{"formula": "Fe3Ga", "sg": "Fm-3m", "case": "in the unit cell of Fe3Si", "xc": "PET-OMat-S (machine-learned potential)", "remark": "without LO-TO splitting", "maximum zone-center phonon frequency (no LO-TO splitting) [cm⁻¹]": 306}
{"formula": "In3Ga2AlSb6", "sg": "Cm", "xc": "PET-MAD-S 1.6 (machine-learned potential)", "V/N [Å³/atom]": 32}
{"formula": "Al6NAs5", "sg": "P3m1", "xc": "DFT-LDA", "remark": "without LO-TO splitting", "maximum zone-center phonon frequency (no LO-TO splitting) [cm⁻¹]": 692}
{"formula": "ZrTiPd2Sn2", "sg": "P-4m2", "case": "P = 6 GPa", "xc": "DFT (PBEsol)", "dilatation ΔV/V [%]": -4.001}
{"formula": "HfNbN2", "sg": "P-1", "xc": "r2SCAN meta-GGA", "length of lattice vector a [Å]": 3.147, "length of lattice vector b [Å]": 5.433, "c lattice constant [Å]": 5.597, "ρ_calc [g cm⁻³]": 11.07, "⟨d_NN⟩ [Å]": 2.190}
{"formula": "NiBr2", "case": "freestanding sheet, uniaxial strain of -1% in the sheet plane, transverse to the shortest primitive vector", "xc": "DFT (PBEsol)", "CBM depth below vacuum [eV]": 5.2}
{"formula": "CdGe2HfO5", "sg": "P3m1", "xc": "rev-vdW-DF2", "V/N [Å³/atom]": 15}
{"formula": "Ir3Ru2PtSi3", "sg": "Amm2", "xc": "DFT (PBEsol)", "DOS within ~0.2 eV of E_F [states/eV per atom]": 0.772}
{"formula": "FeNi2Se4", "sg": "Fd-3m", "xc": "WC", "DOS within ~0.4 eV of E_F [states/eV per atom]": 0.608}
{"formula": "Ga3AlN4", "sg": "C2/m", "case": "in the unit cell of Sc3AlN4", "xc": "r2SCAN meta-GGA", "computed E_g [eV]": 0.7, "expt.": "Al0.25Ga0.75N (alloy, amorphous): optical gap = 4.1 eV (film, from transmission cutoff near 300 nm, UV-visible transmission)"}
{"formula": "Th2Ag", "sg": "I4/mcm", "xc": "r2SCAN meta-GGA", "V/N [Å³/atom]": 28, "expt.": "volume = 28.06 Å³/atom (diffraction)"}
{"formula": "NaBaHfBiO6", "sg": "P42/mmc", "xc": "SevenNet-0 (machine-learned potential)", "highest Γ-point phonon frequency of the simulation cell [cm⁻¹]": 747.8, "ΔE vs. F-43m order [meV atom⁻¹]": 1.144}
{"formula": "AgAu2Ga", "sg": "F-43m", "xc": "PET-MAD-S 1.6 (machine-learned potential)", "formation energy [eV/atom]": 0.0}
{"formula": "Ag2CuSn", "sg": "I-4m2", "xc": "MACE-MPA-0 (machine-learned potential)", "B_0 [GPa]": 73}
{"formula": "Hf2NbTiO8", "sg": "P-42m", "case": "uniaxially strained by +1.6% along [001]", "xc": "MACE-MPA-0 (machine-learned potential)", "V/N [Å³/atom]": 11}
{"formula": "LuCu4Al8", "sg": "I4/mmm", "case": "biaxially strained by +1% in the (001) plane", "xc": "DFT-LDA", "computed E_g [eV]": 0.0}
{"formula": "InAg3O2", "sg": "Pmma", "xc": "WC", "remark": "doubtful: it includes the strain energy of another functional's geometry", "formation energy [eV/atom]": -0.1}
{"formula": "LiCo2O4", "sg": "P2/m", "case": "uniaxially strained by -0.75% along [010]", "xc": "SevenNet-0 (machine-learned potential)", "ΔE vs. the undeformed cell [meV atom⁻¹]": 0.205, "σ (uniaxial, tension positive) [GPa]": -0.924}
{"formula": "Co2NiCu", "sg": "Pmm2", "xc": "DFT (PBEsol)", "DOS within ~0.2 eV of E_F [states/eV per atom]": 1.056, "average Fermi velocity [10⁵ m/s]": 2.571, "degree of spin polarisation around E_F [%]": -70.21, "max. atomic spin moment m_s [μ_B]": 1.627}
{"formula": "Ti3CrMo2N6", "sg": "P-6", "case": "+0.75% biaxial strain in the (0001) plane", "xc": "DFT (PBEsol)", "ε_zz (z normal to the (0001) plane) [%]": -0.343}
{"formula": "NaBiS2", "sg": "I41/amd", "case": "+3% biaxial strain in the (001) plane", "xc": "PET-OMat-S (machine-learned potential)", "ΔE vs. the undeformed cell [meV atom⁻¹]": 17.03, "half-trace of the in-plane stress tensor (compression negative) [GPa]": 3.497}
{"formula": "CdSnS2", "sg": "R3m", "xc": "LDA (VWN)", "computed E_g [eV]": 0.6}
{"formula": "HfPtSn", "sg": "F-43m", "xc": "DFT-LDA", "static relative permittivity": 20}
{"formula": "Zn2SeTe", "sg": "P3m1", "xc": "rSCAN", "remark": "doubtful: it includes the strain energy of another functional's geometry", "formation energy [eV/atom]": -0.7}
{"formula": "elpasolite Cs2LiLaCl6", "case": "P = 2 GPa", "xc": "PBEsol+D3(BJ)", "V/N [Å³/atom]": 26}
{"formula": "In2Ge2O5", "sg": "P-3m1", "xc": "HSE06@PBE", "computed E_g [eV]": 1.1}
{"formula": "GeSe", "sg": "P63/mmc", "xc": "rev-vdW-DF2", "B_0 [GPa]": 56, "expt.": "GeSe (Pnma): bulk modulus = 37.9 GPa"}
{"formula": "VSnS4", "case": "freestanding sheet", "xc": "DFT (PBE)", "DOS within ~0.2 eV of E_F [states/eV per atom]": 0.425, "degree of spin polarisation around E_F [%]": 70.37, "max. atomic spin moment m_s [μ_B]": 0.804}
{"formula": "NaLiH2", "sg": "P4/mmm", "case": "biaxially strained by +1% in the (001) plane", "xc": "PBE+D3(BJ)", "V/N [Å³/atom]": 11}
{"formula": "Cs2PdI6", "sg": "I4/mmm", "case": "biaxially strained by -0.5% in the (001) plane", "xc": "DFT (PBEsol)", "ε_zz (z normal to the (001) plane) [%]": 0.117}
{"formula": "SnPbSi2Ge4", "sg": "I-4", "case": "biaxially strained by +1% in the (001) plane", "xc": "GFN1-xTB (tight binding)", "V/N [Å³/atom]": 26}
{"formula": "SnO2", "sg": "P63/mmc", "xc": "DFT (PBEsol)", "remark": "doubtful", "harmonic mean of the directional hole effective masses [mₑ]": 3.432}